Computed values

We ran HSE on La7Cu16CoO32 (P1, no. 1) and found that its formation energy is -1.53 eV/atom.
We ran r²SCAN on Nb8FeRh23 (P4/mmm, no. 123) and found that its formation energy is -0.55 eV/atom.
We ran r²SCAN+rVV10 on Ga4SnO8 (C2/m, no. 12) and found that its volume is 11.4 Å³/atom.
When the (102) surface plane of MgCdSn2P4 (I-4, no. 82) is calculated with r²SCAN, the surface energy is 0.78 J/m2.
We ran r²SCAN+rVV10 on the (100) surface of NaIn2PSe2 (I-4m2) and found that its surface energy is 0.63 J/m2.
When the neutral In vacancy in CaPt4In6 (P-6m2, no. 187) is calculated with r²SCAN, the change of the net moment by a vacancy is 0.00 μB.
When Ag on Ga's site in wurtzite GaN (P63mc) is calculated with r²SCAN, against HSE06's band edges, the defect's donor level, below the conduction-band bottom is 2.36 eV.
When the neutral Te vacancy in CuCd2GaTe4 (I-42m, no. 121) (tellurium-rich environment) is calculated with r²SCAN, the formation energy is 2.58 eV.
We ran HSE on Ba2P2S6 (P21/c) and found that its theoretical band gap is 4.28 eV. When Ba2P2S6 (P21/c) is measured, the band gap is 4.3 eV (powder, 295 K, UV-vis diffuse reflectance).
When DyMg2Ru (Pnma, no. 62) is calculated with r²SCAN, the shear modulus is 32 GPa and the Young's modulus is 84 GPa.
When Ga6S7 (P21/m) is calculated with r²SCAN+rVV10, the formation energy is -0.63 eV/atom.
When Cs3ScF6 (P4/mnc, no. 128) is calculated with r²SCAN, the density is 4.21 g/cm³, the energy above competing phases is -13 meV/atom and the cohesive energy is 4.67 eV/atom.